Ba3ZrSn2O9 (space group P-3m1) / r2SCAN meta-GGA / E_f: -2.86 eV per atom
Li3AgIn2Cl6 (lithium silver indium chloride) (space group C2) / r2SCAN meta-GGA / calculated band gap: 3.13 eV
Zr4TiMoN6 (zirconium titanium molybdenum nitride) (space group P3m1) / r2SCAN meta-GGA / calculated band gap: 0.00 eV
Cd5SnS5Te (space group P3m1) / r2SCAN meta-GGA (remark: doubtful: the gap is so narrow that the bands may be inverted) / CBM effective mass: 0.12 m_e
TaMo3 (space group Fm-3m) / r2SCAN meta-GGA (remark: without LO-TO splitting) / ω_max(Γ): 237 cm⁻¹
RbMoSeO6 (space group P312), +3% uniaxial strain along [11-20], other dimensions held / DFT (PBEsol) / electronic DOS in a window of about ±0.2 eV centered on the Fermi energy: 0.194 states/eV per atom / strain energy Es: 6.286 meV atom⁻¹ / uniaxial stress σ (positive in tension): 4.580 GPa
Sc2PbS4 (scandium lead sulfide) (space group R-3m) / BEEF-vdW (remark: without LO-TO splitting) / ω_max(Γ): 303 cm⁻¹
MoSi2-type Au2Al (space group I4/mmm) / optB88-vdW / lowest Γ-point phonon frequency excluding acoustic modes (imaginary reported as negative): 77.87 cm⁻¹
Ti6SeO5 (space group P-62m), +2% biaxial strain in the (10-10) plane, other dimensions held / r2SCAN+rVV10 / strain energy Es: 13.81 meV atom⁻¹ / half-trace of the in-plane stress tensor (compression negative): 9.777 GPa
VPtGe (space group P21/m) / HSE06 hybrid DFT / calculated band gap: 0.00 eV
Cu6TaVSe8 (copper tantalum vanadium selenide) (space group P-4m2) / LDA+U / calculated band gap: 1.18 eV
VFe3Se4 (vanadium iron selenide) (space group P-43m) / vdW-DF-cx / magnetic moment: 1.11 μ_B/atom
AgZn2GaTe4 (silver zinc gallium telluride) (space group I-42m) / optB88-vdW (remark: doubtful: it includes the strain energy of another functional's geometry) / E_f: -0.34 eV per atom
yttrium indium oxide (space group R3c) / DFT (PBEsol) / atomic volume: 13.5 Å³/atom [expt.: YInO3 (P63cm): volume = 13.86 Å³/atom (diffraction)]
MgZn7S4Se4 (space group P3m1) / DFT (PBEsol) / static refractive index n(0) averaged over directions: 2.530
intermetallic ScMnPb (space group P63/mmc) / r2SCAN meta-GGA / electronic DOS in a window of about ±0.4 eV centered on the Fermi energy: 0.806 states/eV per atom / DOS spin polarization near EF: -39.21 % / G_Hill: 36.82 GPa / E_Hill: 93.20 GPa / C11: 125.1 GPa / C12: 67.80 GPa